DFT results

ordered Cr$_2$Al$_{0.5}$Ga$_{0.5}$ in P4/mmm, No. 123, 1 + 1 superlattice | r²SCAN (remark: doubtful) | bulk modulus 104 GPa
Ti$_3$Nb in Pmmn, No. 59 | r²SCAN | volume 17.4 Å³ per atom
Mn2Co2Pt2AlGa in P-4m2, 1 + 1 superlattice | mBEEF (remark: doubtful: it includes the strain energy of another functional's geometry) | energy of formation -0.73 eV per atom
V$_2$IrRh in Cmmm, No. 65, 2 + 2 superlattice | r²SCAN | density of states within about 0.4 eV of the Fermi level 0.678 states/eV per atom
inverse Heusler Fe$_2$CoSi | LDA | density of states within about 0.4 eV of the Fermi level 0.742 states/eV per atom | spin polarisation near the Fermi level -10.47 % | largest spin moment on one atom 2.526 μB
Mg2Zn2S2SeTe in Pm, 2 + 2 superlattice | PBEsol | calculated band gap 1.20 eV
LuGe in Cmcm, No. 63 | r²SCAN | volume 21.0 Å³ per atom
HfSnTe4 in P3m1, 2 + 2 superlattice | PBEsol | volume 30.2 Å³ per atom
ordered Ta$_2$Mo$_{0.5}$W$_{0.5}$Fe in P4/mmm, No. 123, 2 + 2 superlattice | r²SCAN (remark: doubtful) | orbital moment of the most magnetic element 0.087 μB
YCo$_3$Ni$_2$ in P6/mmm, No. 191 | PBEsol | energy of formation -0.18 eV per atom
CaTlSeBr in R3m, No. 160 | rev-vdW-DF2 | volume 31.2 Å³ per atom
CrMoGe2O4 in R-3m, 1 + 1 superlattice | PET-OMat-S (machine-learned potential) (remark: doubtful: it relaxed to a cell whose proportions differ from the given one's by over 8%) | bulk modulus 107 GPa
Sc4Os3Ru3Co2 in R-3m, 1 + 1 superlattice | HSE06 (remark: doubtful: the cells may be in different spin or electronic states, so their differences needn't come from the stated change) | density of states within about 0.4 eV of the Fermi level 0.482 states/eV per atom | spin polarisation near the Fermi level -21.46 % | largest spin moment on one atom 1.871 μB
TiMnV$_4$Mo$_2$ in Pmmm, No. 47, 1 + 1 superlattice | mBEEF | density of states within about 0.4 eV of the Fermi level 1.093 states/eV per atom
ordered Mg$_{0.5}$Cd$_{0.5}$Te in P4/mmm, No. 123, 1 + 1 superlattice | LDA | reflectance at 589 nm 40.01 % | refractive index at 589 nm 4.334 | extinction coefficient at 589 nm 0.668 | refractive index at 193 nm 1.258 | extinction coefficient at 193 nm 2.408
CoCuNiSi$_3$ in R3m, No. 160 | r²SCAN | energy of formation -0.21 eV per atom
LaAuO$_2$ in P6$_3$/mmc, No. 194 | r²SCAN | mean electron mass 0.49 electron masses
ordered Mo$_{0.5}$W$_{0.5}$FePt$_2$ in P4/mmm, No. 123, 1 + 1 superlattice | mBEEF | volume 14.1 Å³ per atom
KScO$_2$ in P6$_3$/mmc, No. 194 | RPA@r²SCAN | energy of formation -3.06 eV per atom
NbMoAs$_2$ in C2, No. 5, 3 + 3 superlattice | r²SCAN | density 8.347 g/cm³ | mean distance to the nearest neighbour 2.565 Å | lattice constant a 4.828 Å | lattice constant b 11.57 Å | lattice constant c 7.619 Å | β of the conventional cell 108.2 °
Co2CuSn in Amm2 | vdW-DF-cx | net moment 0.27 μB per atom
PdNiGe in P4/nmm, No. 129 | HSE06 (remark: doubtful: it includes the strain energy of another functional's geometry) | energy of formation -0.58 eV per atom
Al2SeSBrCl in Pm, 2 + 2 superlattice | r²SCAN+D3(BJ) | onset of strong absorption (10 per μm) 4.958 eV | reflectance at 589 nm 12.80 % | refractive index at 589 nm 2.114 | extinction coefficient at 589 nm 0.000 | refractive index at 193 nm 2.670 | extinction coefficient at 193 nm 1.461
BaAuAs in P6$_3$/mmc, No. 194 | r²SCAN | reflectance at 589 nm 44.78 % | refractive index at 589 nm 4.203 | extinction coefficient at 589 nm 1.837 | refractive index at 193 nm 1.629 | extinction coefficient at 193 nm 1.531
HfTiZr2S2Se6 in Pm, 1 + 1 superlattice | r²SCAN0 | reflectance at 589 nm 31.71 % | refractive index at 589 nm 3.575 | extinction coefficient at 589 nm 0.092 | refractive index at 193 nm 2.630 | extinction coefficient at 193 nm 1.796
Sn$_3$Te in P4/mmm, No. 123 | HSE06 | calculated band gap 0.00 eV
YScN$_2$ in P4/nmm, No. 129, 2 + 2 superlattice | PBEsol | energy of formation -1.93 eV per atom
BiSbTe2Se2 in Cm, 1 + 1 superlattice | B1WC | calculated band gap 1.07 eV
Pb3SnSeSTe2 in Cm, 1 + 1 superlattice | PBEsol | volume 29.6 Å³ per atom
K$_2$ScInO$_4$ in P-3m1, No. 164, 1 + 1 superlattice | HSE06 | reflectance at 589 nm 8.597 % | refractive index at 589 nm 1.830 | extinction coefficient at 589 nm 0.000 | refractive index at 193 nm 2.337 | extinction coefficient at 193 nm 0.350
hexagonal MgB$_2$ | TM | volume 9.3 Å³ per atom [lab value: volume = 9.68 Å³/atom (diffraction)]
Ta$_4$ReWMn$_2$ in Pmm2, No. 25 | r²SCAN | volume 15.4 Å³ per atom